Q: What does DFT (PBE) give for hexagonal niobium disilicide (0001) (4.4 Å thick)?
A: The work function is 4.3 eV.
When NbSi2 (P6222) is measured, the work function is 4.19 eV (298 K).

Q: What does DFT (PBE) give for Zr2VCoH6 (010) (Amm2, #38) (3.6 Å thick)?
A: The work function is 3.4 eV.

Task: estimate the DFT (PBE) result for AuInSn (110) (I4mm, #107) (4.7 Å thick).
Answer: work function 4.2 eV

Task: estimate the DFT (PBEsol) result for CsCl-type ScRu (110) (9.1 Å thick).
Answer: work function 3.6 eV

Task: estimate the DFT (PBE) result for the (010) surface of WVO4 (Cmmm) (10.3 Å film).
Answer: work function 4.9 eV

Q: What does DFT (PBE) give for a slab cut parallel to the (001) plane of LiZn (about 7 Å thick, with silver in place of the outermost lithium)?
A: The work function is 4.1 eV.

Task: estimate the r2SCAN+SOC result for the (001) surface of PtSn4 (Ccce) (9.6 Å film).
Answer: work function 4.4 eV
When PtSn4 (orthorhombic PtSn4, Ccce) is measured, the work function is 4.7 eV (film, (010) face, photoemission secondary electron cut-off).

Task: estimate the DFT (PBE) result for BaRhAgAs2 (100) (I-4m2, #119) (4.4 Å thick).
Answer: work function 4.3 eV

Q: What does DFT (PBE) give for an isolated sheet of ReSTe (R3m, #160) (1L nanosheet) (remark: doubtful)?
A: The work function is 4.7 eV.

Task: estimate the r2SCAN meta-GGA result for the (101) surface of Ni2TlS2 (I4/mmm) (7.1 Å film).
Answer: work function 4.9 eV

Task: estimate the DFT (PBE) result for the (10-10) facet of HfN (hafnium(III) nitride) (P63/mmc, #194) (8.1 Å thick).
Answer: work function 3.8 eV
When HfN (Fm-3m) is measured, the work function is 3.7 eV.

Task: estimate the DFT-LDA result for β-cobalt metal (111) (4.0 Å thick).
Answer: work function 5.4 eV
In the lab, Co (fcc, Fm-3m) shows a work function of 5 eV.